Formula & Symmetry & Case & Theory & Remark & Average volume per atom [Å³ per atom] & lab value \\
\hline
Hf2S3Te & C2/m & [010] axis strained uniaxially by +1% & r2SCAN+D3(BJ) & - & 24.6 & - \\
rhombohedral As & - & -2.4% isotropic strain within the (0001) plane & PBEsol+D3(BJ) & doubtful: it relaxed to a cell whose proportions differ from the given one's by over 8% & 19.4 & unstrained As (R-3m): volume = 21.33 Å³/atom (78 K, diffraction) \\
Pb2CaNSb & P4/mmm & - & PET-OMat-S (machine-learned potential) & - & 25.4 & - \\
CoNi3Ag4 & R3m & - & EAM (force field) & - & 14.4 & - \\
Lu6O3N2 & C2/m & - & r²SCAN & - & 14.2 & - \\
KRb5Ag2Br4 & C2/m & - & HSE06 & - & 44.2 & - \\
PtAu2Fe4 & Cmmm & - & PET-OMat-S (machine-learned potential) & - & 14.6 & - \\
Ti2Fe2Rh2GaAl & P-4m2 & - & HSE06 & - & 12.9 & - \\
LaZrN2 & R-3m & +0.75% biaxial strain in the (0001) plane & SG4 & - & 14.3 & - \\
In4NSb3 & Pmm2 & - & PET-MAD-S 1.6 (machine-learned potential) & - & 28.9 & - \\
SrO2 & Pnma & +1% isotropic strain within the (010) plane & PBEsol & - & 17.2 & unstrained SrO2 (I4/mmm): volume = 13.76 Å³/atom (diffraction) \\
ZrSnPtSe3Te3 & Cm & - & rVV10 & - & 27.6 & - \\
Cr2Cu2SbS6 & C2/m & parallel spin configuration & r²SCAN & - & 21.4 & - \\
NbIrCuAl & P-43m & - & BEEF-vdW & - & 15.3 & - \\
TiGaBr6 & R-3 & - & optB88-vdW & - & 27.2 & - \\
Cr3FeCo4 & Fmm2 & - & PBEsol & - & 10.2 & - \\
Nb11Mo & Immm & - & HSE06 & - & 17.6 & - \\
Bi2Sb2Te3 & R-3m & - & r2SCAN+rVV10 & - & 33.3 & - \\
Ge3Pb2C3 & P-6m2 & - & r2SCAN+rVV10 & - & 22.6 & - \\
Ta3W13 & Amm2 & +2% uniaxial strain along [010] & PBEsol & - & 16.1 & - \\
KLiWO4 & I-4 & - & HSE06 & - & 19.5 & - \\
K4AuCuAsP & Cm & at a pressure of 3 GPa & HSE06 & - & 25.5 & - \\
B5NAs4 & R3m & - & PBEsol & - & 12.2 & - \\
LaNi4Ag & F-43m & - & HSE06 & - & 14.8 & - \\